Relaxed structures from a DFT study of interstitial B in InAs (F-43m)

They can include metastable forms and reference structures, such as a clean host or a free molecule. Learned potentials proposed many of the starting structures, and made any amorphous part.

A periodic cell (As27BIn27, charge +1), relaxed in r2SCAN+rVV10 with forces of up to 0.39 eV/Å left:
55
Lattice="9.1235 0 -9.1235 0 9.1235 -9.1235 9.1235 9.1235 0" pbc="T T T"
As 10.659 10.616 -16.759
As 13.712 13.667 -16.748
As 16.748 16.706 -16.747
In 15.21 18.199 -15.227
As 10.678 7.601 -13.699
As 7.595 10.607 -13.695
As 13.701 10.637 -13.701
As 10.632 13.673 -13.684
As 16.768 13.651 -13.725
As 13.566 16.551 -13.564
In 6.242 6.062 -12.163
In 9.157 9.123 -12.195
In 12.134 12.092 -12.198
In 6.105 12.161 -12.184
B 12.287 15.365 -12.078
As 13.613 13.75 -10.753
As 10.805 16.543 -10.797
As 10.674 4.548 -10.658
As 13.707 7.585 -10.667
As 16.753 10.626 -10.664
As 7.663 7.614 -10.639
As 10.65 10.619 -10.635
As 4.605 10.656 -10.632
As 7.6 13.658 -10.633
In 12.193 9.097 -9.152
In 15.214 12.142 -9.152
In 9.156 18.196 -9.166
In 9.158 6.055 -9.133
In 6.113 9.109 -9.139
In 9.135 12.147 -9.13
In 3.056 12.158 -9.129
In 3.068 6.028 -9
As 7.605 4.561 -7.631
As 4.59 7.613 -7.604
As 10.658 7.604 -7.626
As 7.615 10.633 -7.608
As 13.694 10.618 -7.619
As 10.629 13.645 -7.576
In 12.128 6.018 -6.171
In 3.074 3.03 -6.094
In 9.109 2.993 -6.117
In 0.025 6.092 -6.077
In 6.098 6.077 -6.093
In 3.061 9.129 -6.097
In 9.134 9.102 -6.103
In 6.09 12.151 -6.097
As 4.586 4.548 -4.577
As 7.598 7.615 -4.577
As 10.628 10.659 -4.606
In 3.057 0.14 -3.066
In 9.036 6.04 -3.08
In 3.062 6.072 -3.06
In 0.021 3.043 -3.045
In 6.085 9.128 -3.05
In 6.09 6.074 -0.015

A periodic cell (As27BIn27, charge +2, atomic moments summing to 0.5 μB), relaxed in r2SCAN+rVV10:
55
Lattice="9.1235 0 -9.1235 0 9.1235 -9.1235 9.1235 9.1235 0" pbc="T T T"
As 13.728 13.646 -16.807
As 10.691 10.663 -16.711
As 16.695 16.694 -16.696
In 6.076 9.114 -15.189
In 9.17 12.172 -15.208
In 15.169 12.177 -15.181
As 10.651 7.566 -13.698
As 13.708 10.554 -13.72
As 7.626 10.65 -13.684
As 16.807 13.633 -13.745
As 10.936 13.827 -13.481
As 13.471 16.436 -13.469
B 12.575 14.803 -12.557
In 6.366 6.088 -12.169
In 9.127 9.085 -12.209
In 12.123 11.83 -12.123
In 9.144 15.279 -12.102
As 13.488 13.811 -10.937
As 10.666 4.541 -10.675
As 13.697 7.573 -10.656
As 4.599 10.631 -10.674
As 16.704 10.668 -10.699
As 7.643 13.668 -10.678
As 7.648 7.653 -10.582
As 10.559 10.536 -10.565
As 10.545 16.836 -10.542
In 9.162 6.051 -9.161
In 6.128 15.195 -9.176
In 6.116 3.041 -9.134
In 12.216 9.098 -9.13
In 6.073 9.154 -9.092
In 9.101 12.173 -9.099
In 12.108 15.278 -9.143
In 9.01 0.104 -9.018
As 10.584 7.661 -7.661
As 7.628 4.595 -7.606
As 4.579 7.576 -7.629
As 13.692 10.65 -7.618
As 7.579 10.67 -7.577
As 10.685 13.662 -7.645
In 12.163 6.105 -6.359
In 3.069 3.056 -6.09
In 6.088 6.088 -6.081
In 3.037 9.06 -6.109
In 9.1 9.153 -6.072
In 9.178 15.189 -6.135
As 4.584 4.56 -4.576
As 7.632 7.58 -4.577
As 10.685 10.623 -4.599
In 0.058 3.011 -3.068
In 6.099 3.054 -3.059
In 3.061 6.068 -3.059
In 6.104 9.066 -3.045
In 2.961 0.034 -2.949
In 3.058 3.017 -0.055
